HSE06 hybrid DFT predicts that Bi_Se (next to 1 Ge and 1 Si) in ordered Sn₀.₂₅Ge₀.₅Si₀.₂₅Se₂ (P-4) (on 1 of 16 sublattice sites) has a theoretical widest gap near the Fermi level of 1.087 eV and a theoretical gap between filled and empty levels of 0.000 eV.

HSE06 hybrid DFT gives NbCoGe (F-43m) a theoretical widest gap near the Fermi level of 1.648 eV and a theoretical gap between filled and empty levels of 1.648 eV.

HSE06 hybrid DFT predicts that neutral Iᵢ in ScPbIO₆ (P312) (supercell of 27 atoms) has a theoretical widest gap near the Fermi level of 1.047 eV, a theoretical gap between filled and empty levels of 0.828 eV, a net spin moment of the cell of 1 μB and a largest spin moment on one atom of 0.280 μB.

HSE06 hybrid DFT predicts that CdInGaO₄ (Cm) has a theoretical widest gap near the Fermi level of 2.022 eV and a theoretical gap between filled and empty levels of 2.022 eV.

revPBE0 gives CsFeF₄ (P4/nmm) (remark: not the ground state) a theoretical widest gap near the Fermi level of 4.523 eV, a theoretical gap between filled and empty levels of 4.523 eV and a largest spin moment on one atom of 4.382 μB.

HSE06 hybrid DFT predicts that Cs₂InF₅ (P4/mmm) has a theoretical widest gap near the Fermi level of 7.050 eV and a theoretical gap between filled and empty levels of 7.050 eV.

HSE06 hybrid DFT gives neutral V_K in KAuS₃ (C2/c) (supercell of 30 atoms) a theoretical widest gap near the Fermi level of 2.311 eV and a theoretical gap between filled and empty levels of 0.000 eV.

HSE06 hybrid DFT gives In₃P₂As (P1) a theoretical widest gap near the Fermi level of 1.011 eV and a theoretical gap between filled and empty levels of 1.011 eV.

HLE17 predicts that neutral Se_Pb in MgPb₂S₂Se (P-3m1) (supercell of 24 atoms) has a theoretical widest gap near the Fermi level of 0.944 eV and a theoretical gap between filled and empty levels of 0.944 eV.

HSE06 hybrid DFT predicts that Nb_W in triclinic CuWO₄ (P-1) (on 1 of 4 sublattice sites) (remark: not the ground state; doubtful) has a theoretical widest gap near the Fermi level of 1.273 eV. In the lab, undoped CuWO4 (triclinic, wolframite-related, P-1) shows a band gap of 2.3 eV (300 K, optical absorption).

HSE06 hybrid DFT gives S substituting for Se in YSeO3F (P21/c) (1 in 4) a theoretical widest gap near the Fermi level of 5.518 eV and a theoretical gap between filled and empty levels of 5.518 eV.

HSE12s predicts that Sn4GeS4Se6 (P3m1) has a theoretical widest gap near the Fermi level of 0.615 eV and a theoretical gap between filled and empty levels of 0.615 eV.

mTASK predicts that Ta_Ag in delafossite AgInO₂ (on 1 of 7 sublattice sites) has a theoretical widest gap near the Fermi level of 0.243 eV and a theoretical gap between filled and empty levels of 0.000 eV. In the lab, undoped AgInO2 (R-3m) shows an optical gap of 1.9 eV (optical onset).

GW (G₀W₀@r2SCAN) predicts that Sr5CaO6 (C2/m) has a theoretical widest gap near the Fermi level of 4.811 eV and a theoretical gap between filled and empty levels of 4.811 eV.

TASK predicts that Sn_Ge (site 2 of 3) in Ge₃Zr₂TiO₉ (P3) (on 1 of 9 sublattice sites) has a theoretical widest gap near the Fermi level of 3.238 eV and a theoretical gap between filled and empty levels of 3.238 eV.

HSE06 hybrid DFT gives Si substituting for As (site 2 of 2) in Al8P5As3 (Cm) (16.7% Si) a theoretical widest gap near the Fermi level of 1.899 eV and a theoretical gap between filled and empty levels of 0.000 eV.